{"compound": "BaCrF₆", "space_group": "Fm-3m, #225", "system": "constrained to the SrCrF₆ lattice", "method": "PBEsol+DMFT", "calculated band-gap energy [eV]": 1.16}
{"compound": "CrB-type niobium monoboride", "system": "+0.75% (001) biaxial strain", "expt.": "unstrained NbB (Cmcm): volume 11.39 Å³/atom (diffraction)", "method": "PET-MAD-S 1.6 (machine-learned potential)", "V/N [Å³/atom]": 11.6}
{"compound": "PoCl₂", "space_group": "P4/mmm, #123", "system": "input space group Pmmm, No. 47", "method": "PBEsol+SOC", "remark": "doubtful: it relaxed to a cell whose proportions differ from the given one's by over 8%", "average DOS within approximately ±0.2 eV of the Fermi level [states/eV per atom]": 0.285, "mean Fermi velocity ⟨v_F⟩ [10⁵ m/s]": 6.583, "E − E(P4/mmm) [meV/atom]": 0.26}
{"compound": "K₂Au₂SnTe₄", "space_group": "C222, #21", "method": "PET-MAD-S 1.6 (machine-learned potential)", "ΔE_f [eV/atom]": -0.51}